First-principles data

Within G0W0+BSE, CaAs2O6 (P-31m, #162) is found to have a lowest direct exciton binding energy of 1.043 eV, a lowest bright exciton energy of 6.008 eV and an index of refraction n at a wavelength of 589 nm accounting for electron-hole attraction of 1.816. When it is measured, the refractive index is 1.629 (at 589 nm, least principal value). MnGa2S4 (manganese gallium sulfide) (I-4, #82) (-3% biaxial strain in the (001) plane) was studied in SevenNet-0 (machine-learned potential), where its volume equals 21.9 Å^3/atom. As measured, unstrained MnGa2S4 (C2/c) has a volume of 20.77 Å³/atom (diffraction). In3Li (Pm-3m) was studied in TM, where its formation energy from the elements equals -0.15 eV atom⁻¹. WRu intermetallic (Cmmm, #65) was studied in DFT (PBEsol), where its ρ(300 K) equals 14.8 μΩ·cm. FePd2Cu intermetallic (Fmmm, #69) was studied in HSE06 hybrid DFT, where its average DOS within approximately ±0.4 eV of the Fermi level equals 0.316 states/eV per atom, its spin polarization near the Fermi level equals -45.30 % and its largest on-site spin moment equals 3.769 μB. Within r2SCAN+D3(BJ), NbWS4 (P2/m) (remark: doubtful: the cell and its end members may not have kept one structure) is found to have an alloy formation enthalpy from the R-3m parent compounds NbS2 and WS2 of 4.376 meV atom⁻¹. Within r2SCAN meta-GGA, AlB2N3 (Cmc21, #36) (at 12 GPa) is found to have a maximum first-shell B–neighbour separation r_max of 1.617 Å and a change in cell volume of -3.748 %. Within MACE-MPA-0 (machine-learned potential), CaNi3ZnAl intermetallic (P2/m, #10) is found to have a GH of 50.58 GPa, a Young's modulus E in the Hill approximation of 128.8 GPa, a Hill-averaged Poisson ratio of 0.274, a longitudinal wave speed cL in a polycrystal of 5.368 km/s, a speed of sound (shear waves, polycrystal) of 2.997 km/s and a Debye temperature ΘD from the average sound velocity of 401.4 K. Al6P3As2Sb (P3m1, #156) was studied in DFT-LDA, where its formation energy from the elements equals -0.44 eV atom⁻¹. Ca4Cu4SbAs3 (I4mm) (at 10 GPa) was studied in r2SCAN meta-GGA, where its change in cell volume equals -11.05 %. Within CHGNet 0.3.0 (machine-learned potential), Nb3Ru intermetallic (Fm-3m, #225) (remark: without LO-TO splitting) is found to have a maximum zone-center phonon frequency (no LO-TO splitting) of 139 cm⁻¹. Within SevenNet-l3i5 (machine-learned potential), ScPd5P (scandium palladium phosphide) (P4/mmm, #123) (remark: without LO-TO splitting) is found to have a maximum zone-center phonon frequency (no LO-TO splitting) of 329 cm⁻¹. Within PET-OMAD-S (machine-learned potential), PtAg intermetallic (P-6m2, #187) is found to have a C44 of 28.59 GPa, a Hill-averaged Poisson ratio of 0.359, a longitudinal wave speed cL in a polycrystal of 3.982 km/s, a speed of sound (shear waves, polycrystal) of 1.868 km/s and a Debye temperature ΘD from the average sound velocity of 250.2 K. Within r2SCAN meta-GGA, Tl2MnSnS4 (thallium manganese tin sulfide) (I-42m, #121) is found to have a formation energy from the elements of -0.67 eV atom⁻¹. rock-salt lead monotelluride (Fm-3m, #225) (+1.2% uniaxial strain along [111]) was studied in DFT (PBEsol), where its total energy per atom referenced to zero strain equals 0.604 meV atom⁻¹ and its stress along the uniaxial loading direction (positive for tension) equals 0.487 GPa. Zn3CdS3Se (R3m, #160) was studied in RS-DDH, where its calculated electronic band gap equals 2.53 eV.